DFT results

Task: estimate the PBEsol result for hexagonal ordered Sc$_{0.5}$In$_{0.5}$N [P$\bar{6}$m2] (uniaxially strained by +3.6% along [0001], zero transverse strain).
Answer: mean NN distance 2.149 Å, shortest In–neighbor distance in the first coordination shell 2.149 Å and first-shell In bond distance (max.) 2.407 Å

Task: estimate the PBEsol result for rhombohedral silver ferrite [R$\bar{3}$m].
Answer: D(E) averaged from about 0.2 eV below to about 0.2 eV above E$_{F}$ 0.850 states/eV per atom, mean carrier speed at the Fermi energy 1.226 10⁵ m/s, spin polarisation near the Fermi level -89.01 % and maximum atom-resolved spin moment 1.055 μB

In experiments on HInO2 (Pmn21), the optical gap is 3.7 eV (at an unstated temperature, by diffuse reflectance, on a powder).
Q: What does GW (G₀W₀@PBE) give for orthorhombic HInO$_{2}$ [Pmn2$_{1}$]?
A: The theoretical E$_{g}$ is 3.48 eV.

Q: What does SCAN give for hexagonal ordered Si$_{0.25}$Ge$_{0.75}$ [P$\bar{6}$m2]?
A: The atomic volume is 22.1 Å³/atom.

Task: estimate the PBEsol result for V2HfCN2 [I4/mmm] (on the lattice of Zr2HfCN2).
Answer: D(E) averaged from about 0.2 eV below to about 0.2 eV above E$_{F}$ 0.892 states/eV per atom, spin polarisation near the Fermi level 50.93 % and maximum atom-resolved spin moment 1.208 μB

Q: What does PBEsol give for rhombohedral LaAgO$_{2}$ [R$\bar{3}$m]?
A: The atomic volume is 19.0 Å³/atom.

Q: What does PBE give for Cd3SSeTe [Cm]?
A: The formation energy per atom is -0.54 eV/atom.

Task: estimate the PBEsol result for InAl2P3 [P3m1].
Answer: atomic volume 22.0 Å³/atom

Task: estimate the MACE-MPA-0 (machine-learned potential) result for tetragonal RhAuBi$_{4}$ [I422].
Answer: atomic volume 25.5 Å³/atom

Q: What does PBE give for tetragonal VIr$_{2}$NiSi$_{4}$ [P4/mmm]?
A: The D(E) averaged from about 0.2 eV below to about 0.2 eV above E$_{F}$ is 0.412 states/eV per atom.

Experimentally, WS2 (layered van der Waals crystal, P63/mmc) has a band gap of 1.4 eV (300 K, ionic liquid-gated ambipolar transistor transfer curves).
Task: estimate the PBE0@PBE result for hexagonal tungsten disulfide [P6$_{3}$/mmc] (biaxial ε$_{∥}$ = +2.4%, (0001) plane).
Answer: theoretical E$_{g}$ 1.92 eV

Task: estimate the PBE result for tetragonal ordered Hf$_{0.5}$Zr$_{0.5}$O$_{2}$ [I4$_{1}$/a] (uniaxially strained by +0.8% along [001]).
Answer: atomic volume 11.5 Å³/atom

Task: estimate the PBEsol result for layered perovskite Li$_{2}$La$_{2}$Ti$_{3}$O$_{10}$ (+1.5% biaxial strain in (110), no Poisson relaxation).
Answer: direction-averaged hole mass m$_{h}$ (harmonic mean) 1.570 m₀, ΔE vs. the undeformed cell 4.207 meV per atom and average in-plane stress (tensile positive) 4.303 GPa

Task: estimate the PBE+U result for trigonal NiB$_{2}$O$_{4}$F [P3$_{2}$].
Answer: atomic volume 10.1 Å³/atom

When YTaO4 (M' monoclinic, P2/c) is measured, the formation enthalpy is -2067 kJ/mol (powder, 298 K, oxide melt solution calorimetry with literature oxide enthalpies).
Q: What does PBE give for tetragonal yttrium tantalate [P$\bar{4}$m2]?
A: The formation energy per atom is -3.03 eV/atom.

Task: estimate the PBEsol result for CdHgZn3Te5 [Cm] (+3% uniaxial strain along [001]).
Answer: first-shell Hg bond distance (max.) 2.817 Å and mean strain normal to the load axis -1.111 %

Task: estimate the PBE+D3(BJ) result for WMoTa2S8 [P3m1] (-1% biaxial strain in the (0001) plane).
Answer: D(E) averaged from about 0.4 eV below to about 0.4 eV above E$_{F}$ 0.314 states/eV per atom, ΔE vs. the undeformed cell 3.427 meV per atom and average in-plane stress (tensile positive) -2.877 GPa

Q: What does PBEsol give for rhombohedral BaCdC$_{2}$O$_{6}$ [R$\bar{3}$m] (in the BaMgC$_{2}$O$_{6}$ lattice)?
A: The G$_{VRH}$ is 23.37 GPa, the E$_{Hill}$ is 66.22 GPa, the elastic stiffness c11 is 213.8 GPa, the elastic stiffness c12 is 110.4 GPa and the elastic stiffness c13 is 107.0 GPa.

Task: estimate the revTPSS result for orthorhombic scandium(III) selenide [Pnma].
Answer: conduction-band effective mass 0.68 m₀

Q: What does LDA give for orthorhombic NaAlTe$_{2}$ [Amm2]?
A: The formation energy per atom is -0.46 eV/atom.

Q: What does PET-OMAD-S (machine-learned potential) give for hexagonal ordered Hf$_{0.5}$Zr$_{0.5}$ [P$\bar{6}$m2] (biaxial ε$_{∥}$ = -4.5%, (0001) plane) (remark: without LO-TO splitting)?
A: The maximum zone-center phonon frequency (no LO-TO splitting) is 136 1/cm.

Q: What does RPBE give for a sheet of ordered HfS$_{1.5}$Se$_{0.5}$ (uniaxial strain ε$_{yy}$ = +0.75%, y in-plane and ⊥ shortest lattice vector)?
A: The IP is 6.06 eV.

Q: What does GLLB-SC give for trigonal ordered CdSe$_{0.25}$Te$_{0.75}$ [P3m1]?
A: The theoretical min. direct gap is 0.898 eV.

Q: What does r²SCAN+rVV10 give for rock-salt lutetium monosulfide [Fm$\bar{3}$m]?
A: The D(E) averaged from about 0.2 eV below to about 0.2 eV above E$_{F}$ is 0.404 states/eV per atom and the mean carrier speed at the Fermi energy is 9.704 10⁵ m/s.

Q: What does rev-vdW-DF2 give for cubic niobium nitride [Fm$\bar{3}$m] (in the HfN lattice)?
A: The D(E) averaged from about 0.2 eV below to about 0.2 eV above E$_{F}$ is 0.554 states/eV per atom.

Task: estimate the MEAM (force field) result for MnFe2Ni9 [P4/mmm].
Answer: G$_{VRH}$ 85.91 GPa, E$_{Hill}$ 222.8 GPa, elastic stiffness c11 266.8 GPa, elastic stiffness c12 139.5 GPa, elastic stiffness c13 139.7 GPa and elastic stiffness c33 269.7 GPa

Task: estimate the SevenNet-0 (machine-learned potential) result for HgBa2Ca2Mn3O8 [P4/mmm].
Answer: elastic stiffness c44 1.77 GPa and Voigt-Reuss-Hill Poisson ratio ν$_{VRH}$ 0.319

Task: estimate the PBEsol result for hexagonal HfW$_{2}$MoN$_{4}$ [P$\bar{6}$m2] (uniaxially strained by +1.5% along [0001]).
Answer: atomic volume 10.4 Å³/atom

Task: estimate the PBEsol result for InAlAsSb [R3m] (remark: doubtful: the gap is so narrow that the bands may be crossed or inverted).
Answer: theoretical min. direct gap 0.035 eV

Q: What does PBEsol give for orthorhombic ordered AgCl$_{0.5}$Br$_{0.5}$ [Amm2]?
A: The formation energy per atom is -0.37 eV/atom.

Q: What does rev-vdW-DF2 give for tetragonal CuGe$_{2}$Pb$_{3}$O$_{6}$ [P4mm]?
A: The magnetic moment is 0.01 μB per atom.

As measured, unstrained TiO2 (anatase, I41/amd) has a static permittivity of 31 (298 K, at 1 MHz).
Q: What does PBEsol give for anatase (titanium dioxide) (under +3% shear between [110] and [001]) (remark: doubtful: the differences between the cells may be largely numerical noise or rounding)?
A: The static k value is 48.5.